Crystal; Symmetry; Case; experimental value; Method; Remark; Total magnetic moment per atom [Bohr magnetons per atom]
Fe2IrRh3Pt3; #8; +1.5% biaxial strain in the (010) plane; -; mBEEF; not the ground state; 0.89
VW3O8; Immm; -; -; SCAN+rVV10; -; 0.07
CsOsF6 (cesium hexafluoroosmate(V)); #166; +1% uniaxial strain along [1-100]; -; HSE; -; 0.38
CrPt3; I4/mmm; spins alternating (110) planes; CrPt3 (Pm-3m): net moment = 0.63 μB/atom (from the magnetisation, on an annealed alloy); r²SCAN; -; 0.00
Sr2MnReO6; #225; -; Sr2MnReO6 (double perovskite, P21/c): saturation moment per atom = 0.28 μB (4.2 K, at 5 T); AM05; doubtful; 0.26
BaFeSeO6; C2; spins parallel; -; PBE0; -; 0.22
Co2Ag3Al3; #123; at 2.5 GPa; -; vdW-DF-cx; -; 0.08
LaMnSbO6; P312; +2% biaxial strain in the (0001) plane; -; HISS; -; 0.33
BaAg2CuF8; #82; at 15 GPa; -; HSE; -; 0.08
CrNi3Te4; #160; spins parallel; -; GGA-PBEsol; -; 0.15
Nd2Co2Al; Immm; at 5 GPa; -; BEEF-vdW; -; 1.26
FeNb2S6; #9; -; -; rVV10; -; 0.07
FeIr2Zn; #123; +1% biaxial strain in the (001) plane; -; TPSS; -; 0.00
SrCuCrS3; #11; spins up-down-up-down; -; WC; -; 0.00
Co2NiIn; #123; -; -; r²SCAN; -; 0.86
LaFeIrGa2; I-4m2; -; -; r²SCAN; -; 0.49
Sr3RuFe2S9; #164; -; -; GGA-PBEsol; -; 0.34
Pu4As3P; #221; +1% biaxial strain in the (001) plane; -; optB86b-vdW+SOC; -; 2.27
MnFe5Al6; #123; +1.12% shear strain between [110] and [001]; -; rMS-RPBEl; -; 0.43
Ni2AgCu5; #12; +2% biaxial strain in the (010) plane; -; HISS; -; 0.23
FeSi-type chromium monogermanide; -; spins parallel; -; GGA-PBEsol; -; 0.35
InTi4NiSe8; #216; on the lattice of InCr4NiSe8; -; DFT-LDA; -; 0.07
NaRuBiSbO6; #146; +2.4% biaxial strain in the (0001) plane; -; optPBE-vdW; -; 0.10
Sr2CrTaO6; I4/m; -; -; TASK; not the ground state; 0.30